Computed values

[DFT-PBE] lutetium germanide Lu5Ge3 (space group P63/mcm, hexagonal): ΔHf = -0.77 eV/atom; vs lab value: formation enthalpy = -745 kJ/mol, or -0.965 eV per atom (give or take 0.023, at 298 K)
[optB86b-vdW] Bi4Ge3O12 (space group I-43d): ΔHf = -1.59 eV/atom
[DFT-HSE06] Eu3Sb4S9 (space group Pnma, orthorhombic): lattice parameter a = 16.569 Å, lattice parameter b = 3.964 Å, c lattice constant = 24.368 Å; vs lab value: a = 16.495, b = 4.031, c = 23.843 Å (diffraction, on the paper's own axes)
[BLYP] tetragonal potassium superoxide: total magnetic moment per atom = 0.33 μ_B/atom
[LAK] intermetallic MnNi (space group P4/mmm, tetragonal): spin contribution to the Mn magnetic moment = 3.90 μ_B, spin contribution to the Ni magnetic moment = 1.19 μ_B; vs lab value: MnNi (ordered, alternate (001) Ni and Mn layers): ordered moment = 4 μB (for Mn, neutron diffraction)
[r²SCAN0] gallium tin selenide Ga4SnSe7 (space group Pc, monoclinic), on the r2SCAN+rVV10 structure: theoretical bandgap = 3.52 eV; vs lab value: band gap = 2.55 eV
[vdW-DF-cx] perovskite potassium magnesium fluoride (space group Pm-3m, cubic): V/N = 12.9 Å³/atom; vs lab value: volume = 12.67 Å³/atom (diffraction)
[DFT-r2SCAN] K2Ca(CO3)2 (space group R-3m): ΔHf = -2.18 eV/atom
[DFT-PBEsol] Ag5SbS4 (space group Cmc21, orthorhombic): ΔHf = -0.10 eV/atom
[r²SCAN0] Fe2SiO4 (space group Pnma): stiffness matrix element C33 = 288 GPa, stiffness matrix element C44 = 50.6 GPa, stiffness matrix element C66 = 29.3 GPa
[optB88-vdW] cesium silver bismuth bromide (Cs2AgBiBr6) (space group Fm-3m, cubic): lattice parameter a = 11.327 Å; vs lab value: a = 11.271 Å (double perovskite)
[PBE0] NaGe3P3 (space group Pmc21), on the r2SCAN structure: theoretical bandgap = 2.45 eV; vs lab value: band gap = 2.06 eV (powder, diffuse reflectance)
[DFT-PBE] orthorhombic zinc monoantimonide (space group Pbca, orthorhombic): lattice parameter a = 6.279 Å, lattice parameter b = 7.822 Å, c lattice constant = 8.222 Å; vs lab value: a = 6.218, b = 7.741, c = 8.115 Å (diffraction, on the paper's own axes)
[PBE, Reuss's bound, as under hydrostatic pressure] PdCrO2 (space group R-3m): compression modulus = 154 GPa
[PBE0] ZnB12O14(OH)10 (space group P21/c, monoclinic), on the r2SCAN+rVV10 structure: theoretical direct band gap = 8.70 eV
[PET-MAD (a learned potential that was trained on r²SCAN), at its own relaxed structure and not DFT's] rock-salt tin(II) telluride: ΔHf = -0.28 eV/atom; vs lab value: formation enthalpy = -15.04 kcal/mol